First-principles data

1. AlMo3CN (space group P-3m1, trigonal): PET-OMAD-S (machine-learned potential) (remark: doubtful: it relaxed to a cell whose proportions differ from the given one's by over 8%) lowest zone-center optical phonon frequency (negative if imaginary) 55.73 1/cm
2. La2AuAg3 (space group Pmm2): rMS-RPBEl DOS within ~0.4 eV of EF 0.704 states/eV per atom
3. W3Nb2TaC3 (space group P3m1, trigonal): DFT (PBEsol) C33 523.9 GPa, C44 147.8 GPa, ν (Hill average) 0.260, longitudinal sound speed in the polycrystalline material 6.114 km/s, transverse acoustic velocity vT in polycrystalline form 3.484 km/s, ΘD (elastic) 490.4 K
4. rhombohedral Sb2Te3, shear strain of +3.6% between the [1-100] and [11-20] directions: rVV10 (remark: without LO-TO splitting) ω_max(Γ) 155 1/cm; vs measured: unstrained Sb2Te3 (rhombohedral, R-3m): highest zone-centre phonon = 165 cm⁻¹ (Raman spectroscopy)
5. ordered HgS0.5Se0.5 (space group I-42d, tetragonal): PET-OMat-S (machine-learned potential) lowest zone-center optical phonon frequency (negative if imaginary) 22.40 1/cm
6. Ba2LaNbO6 (space group R-3): DFT (PBEsol) ε(0) 72.3; vs measured: Ba2LaNbO6 (phase not stated): static permittivity = 37.4 (ceramic, at 7.2 GHz)
7. Ca3SiF2 (space group Cmcm): hybrid DFT (HSE06) ΘD (elastic) 401.9 K
8. ZnMg5TeS2Se3 (space group P1, triclinic): DFT (PBEsol) average electron effective mass 0.19 m_0
9. BaMg2PAs (space group P3m1): DD-r2SCANH theoretical lowest direct bandgap 2.637 eV
10. Mg4GeTe3S2 (space group Cm, monoclinic): DFT (r2SCAN) mh* (harmonic average over directions) 0.148 m_0
11. stannite-type SnZnAg2S4, +0.5% biaxial strain parallel to (001): DFT (PBEsol) energy relative to the unstrained structure 0.194 meV/atom, average in-plane stress (tensile positive) 0.278 GPa
12. RhFr2F5 (space group P4/mmm, tetragonal), -1% biaxial strain parallel to (001): r2SCAN+D3(BJ) magnetic moment per atom 0.00 μB per atom
13. CuNaC2 (space group P4/mmm, tetragonal), -0.5% [100] uniaxial strain: hybrid DFT (HSE06) theoretical bandgap energy 2.01 eV
14. Sc3MgO (space group Pm-3m, cubic): optB88-vdW lowest zone-center optical phonon frequency (negative if imaginary) 197.5 1/cm
15. Rb2Se (space group Fdd2, orthorhombic): DFT (r2SCAN) ε(0) 7.1
16. MgCdSeTe (space group I212121, orthorhombic): TASK mh* (harmonic average over directions) 0.483 m_0